Simulation summary

tin(II) metaphosphate (SnP2O6) (space group R-3) / DD-RSH-CAM with spin-orbit coupling / theoretical minimum direct energy gap less the fundamental gap with the dielectric-dependent range-separated hybrid DD-RSH-CAM: 0.03 eV
Ba6CoSc2Ta3O18 (01-11) surface (space group P-3m1), without spin polarization / r2SCAN+rVV10 (remark: may be polar) / surface energy σ: 1.7 J m-2
Mg2CuAl3 (space group P63/mmc) / r2SCAN with the coupling to phonons / electronic specific heat coefficient γ calculated with r2SCAN: 6.57 mJ/(mol K²)
Rb2HgGe (space group Cmcm) / hybrid DFT (HSE06) / theoretical minimum direct band gap: 0.60 eV / bandgap calculated with spin–orbit coupling (SOC): 0.52 eV
RbSnBi (space group I-42d) / DFT (r2SCAN) / shear elastic modulus: 8 GPa / Young modulus: 21 GPa
BeBCN3 (space group P1) / hybrid DFT (HSE06) / theoretical minimum direct band gap: 3.37 eV
Mg3CdZn2Te6 (space group Cm) / r2SCAN+rVV10 / shear elastic modulus: 16 GPa / Young modulus: 43 GPa
Hf4Ni4Ga2SbAs (space group C2) / r2SCAN with the gap of HSE06, with independent particles / extinction coefficient k of the film at 365 nm: 2.51 / real part of the film's complex refractive index at 365 nm: 4.01
Sb4SeS6 (0 0 1) surface (space group P2) / r2SCAN+rVV10 / surface energy σ: 0.1 J m-2
MnFe2O5 (space group Cmcm) / r2SCAN+U / crystal density: 4.64 g/cm^3 / ΔE vs. competing phases: 49 meV/atom
ThNBr (space group P4/nmm), (001) surface / DFT (r2SCAN) / E_vac − E_VBM: 6.2 eV
LAO (LaAlO3) (space group I4/mcm), (1 0 0) face / DFT (r2SCAN) / E_vac − E_VBM: 6.4 eV
strontium aluminum niobate (Sr2AlNbO6) (space group Fm-3m) / DFT (r2SCAN) / net magnetic moment μ: 0.0 Bohr magnetons per atom
ScInMoO6 (space group Pnc2) / hybrid DFT (HSE06) / theoretical minimum direct band gap: 3.33 eV
CaMg30TiO32 (space group P4/mmm) / r2SCAN+U / theoretical energy band gap: 1.6 eV
MgHgAuAlO4 (space group P2/m) / r2SCAN+rVV10 / volume: 12 Å³ per atom
CsCdGaTe3 (space group C2/c), temperature: 300 / Boltzmann equation in PET-MAD, on a structure that the potential relaxed and DFT didn't / relative weight of the Wigner coherence term in κ_lat at 300 K (BTE with an ML interatomic potential): 27.71 % / MLIP-BTE ratio of four-phonon to total scattering for heat-conducting modes at T = 300 K: 12.2 % / phonon MFP at 50% of cumulative κ_L at 300 K from the Boltzmann transport equation with an MLIP: 17.8 nm / κ_lat (a axis, 300 K, MLIP-BTE): 0.59 W m-1 K-1 / lattice thermal conductivity along the b axis at 300 K from the Boltzmann transport equation with a machine-learning potential: 0.58 W m-1 K-1 / lattice thermal conductivity along [001] at 300 K obtained by solving the BTE with MLIP force constants: 0.29 W m-1 K-1
barium disulfide (BaS2) (space group P6_3/mmc) / HSE06+D3 / volume: 33 Å³ per atom [measured: BaS2 (C2/c): volume = 29.04 Å³/atom (diffraction)]
Be3SiP2Se2 (0 0 1) surface (space group P-4m2) / DFT (r2SCAN) / surface energy σ: 1.0 J m-2
TeO2 (space group P212121) / hybrid DFT (HSE06) / theoretical energy band gap: 4.3 eV [measured: TeO2 (α, P41212): optical gap = 3.75 eV]
C54 TiGe2 (space group Fddd) / DFT (PBEsol) / shear elastic modulus: 94 GPa / Young modulus: 225 GPa
β-NaFeO2-type cadmium germanium nitride / DFT (r2SCAN) / bulk modulus B: 162 GPa
CdI2-type silicon disulfide / HSE06+D3 / net magnetic moment μ: 0.0 Bohr magnetons per atom
Tl4In8Sn3Te19 (space group C2) / r2SCAN+rVV10 / formation energy: -0.3 eV/atom
GaAlF6 (space group Imma) / DFT (r2SCAN) / ε_elec from r2SCAN: 1.77
6H-GaN (space group P63mc), temperature: 300 / DFT (r2SCAN) / lattice thermal conductivity along the most conductive direction at 300 K (BTE, r2SCAN): 177.09 W m-1 K-1 / average lattice thermal conductivity κ_L at 300 K without isotope scattering (Boltzmann transport equation, r2SCAN): 220.13 W m-1 K-1 / four-phonon contribution to the total scattering rate of heat-carrying phonons at 300 K (BTE, r2SCAN): 5.0 % / MFP below which phonons contribute 50% of κ_lat at 300 K (r²SCAN, BTE): 272.0 nm / κ_lat along the a axis at 300 K from the phonon Boltzmann equation in r2SCAN: 177.09 W m-1 K-1 / κ_lat,b (300 K, BTE, r2SCAN): 177.09 W m-1 K-1 [measured: GaN (wurtzite, P63mc): thermal conductivity = 215 W/(m K) (in the basal plane, low defect density, natural isotopes)]
oP10-iron tetraboride (1 0 1) surface / DFT (r2SCAN) / surface energy σ: 1.8 J m-2
zincblende cobalt mononitride / r2SCAN+rVV10 / shear elastic modulus: 54 GPa / Young modulus: 150 GPa
BaOs2As2 (space group I4/mmm), gap: HSE06 / r2SCAN, with independent particles / thickness needed to block 193 nm light to OD 3: 59 nm / real part of the film's complex refractive index at 193 nm: 2.09 / extinction coefficient k of the film at 193 nm: 1.77
GeSi2O6 (space group C2) / hybrid DFT (HSE06) / theoretical energy band gap: 6.8 eV
Be7SiN6 (space group Pmm2) / DFT (r2SCAN) / formation energy: -1.2 eV/atom
YCo3O6 (space group C2/m) / hybrid DFT (HSE06) / theoretical minimum direct band gap: 4.26 eV